MnP, (001) film, about 9 Å thick / r2SCAN+rVV10 (remark: doubtful: a missing or small moment may come from starting with too little spin, or none) / work function: 5.14 eV
LiAl3 (I4/mmm, #139) / PET-MAD-S 1.6 (machine-learned potential) / formation energy: -0.06 eV per atom
MnBi2S2Te2 (R3m), sheet, 1 layer / LDA / calculated band gap: 0.55 eV
SrHfSb2Te2 (P4mm, #99), In substituting for Sb, 1 in 8 / PET-OMat-S+D3(BJ) (machine-learned potential) / substitution energy: 0.41 eV
Mo4S5Se3 (Pm, #6), Cl substituting for S (site 5 of 5), 10% Cl / GFN1-xTB (tight binding) / calculated gap between filled and empty levels: 0.000 eV
In3GaP4 (P-43m, #215) / MACE-MPA-0 (machine-learned potential) / volume: 25.2 Å³ per atom
HfZrTiN3 (Imm2), neutral Ti vacancy, 30-atom cell / GGA-PBEsol / density of states within about 0.4 eV of the Fermi level: 0.292 states/eV per atom
Ir2ZnB2 (I4/mmm, #139) / GGA-PBE / volume: 11.4 Å³ per atom; vs experiment: volume = 11.08 Å³/atom (diffraction)
Mo2S3Se (P3m1, #156), neutral antisite S on the Mo sublattice (next to 6 S), 24-atom cell / vdW-DF-C09 / calculated gap between filled and empty levels: 0.000 eV
GaBPAs (P3m1, #156) / AM05 / density of states within about 0.4 eV of the Fermi level: 0.089 states/eV per atom
KNaTaNbO6 (Pmmm) / GGA-PBEsol / formation energy: -2.67 eV per atom
Si3H, neutral Si vacancy (site 2 of 3) in a sheet, 32-atom cell, Si-rich / MACE-MPA-0+D3(BJ) (machine-learned potential) / formation energy: 2.09 eV
HfGeO4 (I41/a), neutral Ge vacancy, 24-atom cell, from the pure elements / GGA-PBE / formation energy: 10.45 eV
beta-tin (110) (I41/amd, #141), 6.2 Å film / LDA (remark: doubtful: it includes the strain energy of another functional's geometry) / surface energy: 0.81 J/m²; vs experiment: Sn (I41/amd): mean surface energy = 0.685 J/m² (at the melting point)
MgHgS2 (P-4m2), Zn substituting for Hg, 1 in 8 / HSE / calculated widest gap near the Fermi level: 2.239 eV / calculated gap between filled and empty levels: 2.239 eV
BaHfS3 (Pnma) / rev-vdW-DF2 (remark: doubtful) / hole mass (harmonic mean over directions): 3.194 m_e